First-principles data

formula & space group & case & theory & remark & mean electron mass [electron masses] & experiment \\
\hline
ilmenite-type ZnSnO3 & R-3 & +1% biaxial strain in the (0001) plane & DFT (PBEsol) & - & 0.18 & - \\
titanium bromide TiBr₂ & - & ultrathin sheet, +1.2% uniaxial strain along a shortest lattice vector & DFT (LDA) & doubtful: the gap is so narrow that the bands may be inverted & 1.27 & - \\
monoclinic Sn₄Se₅S₃ & #8 & +1% biaxial strain in the (010) plane & DFT (r2SCAN) & - & 0.35 & - \\
tetragonal strontium lead titanium oxide SrPbTi₂O₆ & #107 & - & DFT (PBE) & doubtful & 0.64 & - \\
hexagonal scandium gallium oxide ScGaO₃ & #194 & - & LAK & - & 0.40 & - \\
orthorhombic hafnium zirconium oxide HfZr₃O₈ & #25 & -1% biaxial strain in the (001) plane & DFT (PBEsol) & - & 0.81 & - \\
rhombohedral P₂FeGaO₆ & #160 & - & PBE+U & - & 1.55 & - \\
monoclinic TiGeSiO₆ & #3 & -3% uniaxial strain along [010], other dimensions held & DFT (PBEsol) & - & 3.14 & - \\
rhombohedral indium gallium zinc oxide InGaZnO₄ & #160 & -1% uniaxial strain along [11-20] & PBE+D3(BJ) & - & 0.20 & unstrained InGaZnO4 (R-3m): electron mass = 0.2 m_e (Seebeck coefficient against carrier density) \\
elpasolite Rb₂KCrF₆ & - & - & DFT (PBEsol) & - & 2.57 & - \\
monoclinic lead gallium oxide PbGa₂O₄ & #9 & -0.75% biaxial strain in the (001) plane & DFT (LDA) & doubtful & 1.09 & - \\
tetragonal TaSbV₂O₁₀ & #75 & - & DFT (PBEsol) & - & 1.19 & - \\
CuGaSSe & Cc & - & DFT (PBE) & - & 0.07 & - \\
tetragonal strontium tungsten oxide SrWO₄ & #88 & at 6 GPa & DFT (r2SCAN) & doubtful & 3.43 & - \\
GaAlO3 & Cm & +2% uniaxial strain along [010] & DFT (PBE) & - & 0.30 & - \\
B3PAsSb & Cm & - & DFT (LDA) & - & 0.30 & - \\
orthorhombic Na₄SSe & #38 & on the lattice of Ag4SSe & DFT (r2SCAN) & - & 0.25 & - \\
monoclinic SnGe₃O₈ & #3 & -2% uniaxial strain along [001] & optB88-vdW & - & 0.18 & - \\
orthorhombic strontium calcium titanium oxide SrCaTi₂O₆ & #65 & on the lattice of SrCaZr2O6 & DFT (PBE) & - & 0.68 & - \\
rhombohedral Li₂ZrTeO₆ & #146 & +1.6% biaxial strain in the (0001) plane & DFT (PBE) & - & 0.76 & - \\
cubic RbPbI3 & Pm-3m & - & MS2 & - & 0.16 & - \\
tetragonal hafnium zirconium titanium oxide HfZr₂TiO₈ & #82 & +3% uniaxial strain along [001] & DFT (PBE) & - & 2.96 & - \\
cubic CaTiO₃ & #221 & - & DFT (LDA) & - & 0.53 & - \\
MnI2 & C2/m & +0.8% uniaxial strain along [010] & rev-vdW-DF2 & doubtful & 1.41 & - \\
monoclinic Ge₄SSe₃ & #6 & at 2 GPa & rev-vdW-DF2 & - & 0.19 & - \\
tetragonal scandium niobium oxide ScNbO₄ & #115 & - & revTPSS & doubtful & 0.62 & - \\
hexagonal TiSiC₂ & #186 & - & RPBE & - & 0.38 & - \\
trigonal scandium indium nitride ScInN₂ & #156 & - & DFT (PBEsol) & - & 0.20 & - \\
Sn3GeO8 & Immm & +0.5% biaxial strain in the (100) plane & TPSS & - & 0.19 & - \\
AgNbO3 & Fd-3m & - & PW91 & - & 0.43 & - \\
monoclinic gallium aluminum oxide GaAl₃O₆ & #8 & +1.6% uniaxial strain along [001] & DFT (PBEsol) & - & 0.35 & - \\
orthorhombic sodium lithium magnesium fluoride NaLiMg₂F₆ & #38 & at 5 GPa & DFT (PBEsol) & - & 0.57 & - \\